Task: estimate the DFT (PBE) result for ZrSiC$_2$ (Cm, no. 8) (under 3 GPa pressure).
Answer: volume 12.1 Å³/atom

Q: What does MACE-MPA-0 (machine-learned potential) give for YLaSiGeO7 (P1) (+3.6% biaxial strain in the (010) plane)?
A: The volume is 15.2 Å³/atom.

Q: What does DFT (PBEsol) give for diamond (C) ((001) biaxial strain, ε = +1.2%)?
A: The volume is 5.7 Å³/atom.
As measured, unstrained C (Fd-3m) has a volume of 5.67 Å³/atom (diffraction).

Q: What does MACE-MPA-0+D3(BJ) (machine-learned potential) give for cubic LiNbO$_3$?
A: The volume is 12.6 Å³/atom.
In experiments on LiNbO3 (R3c), the volume is 10.62 Å³/atom (300 K, diffraction).

Task: estimate the PET-OMAD-S+D3(BJ) (machine-learned potential) result for ordered GaP$_{0.4}$As$_{0.6}$ (R3m, no. 160).
Answer: volume 21.0 Å³/atom

Q: What does PBE+U give for Ba$_4$Ni$_3$F$_{14}$ (P$\bar{6}$2m, no. 189)?
A: The volume is 15.7 Å³/atom.

Task: estimate the MACE-MPA-0 (machine-learned potential) result for ordered Sn$_{0.25}$Ge$_{0.5}$Si$_{0.25}$O$_2$ (Imm2, no. 44) ((100) biaxial strain, ε = -1.5%).
Answer: volume 9.8 Å³/atom

Q: What does DFT (PBEsol) give for PbGe$_5$ (P2$_1$, no. 4)?
A: The volume is 22.6 Å³/atom.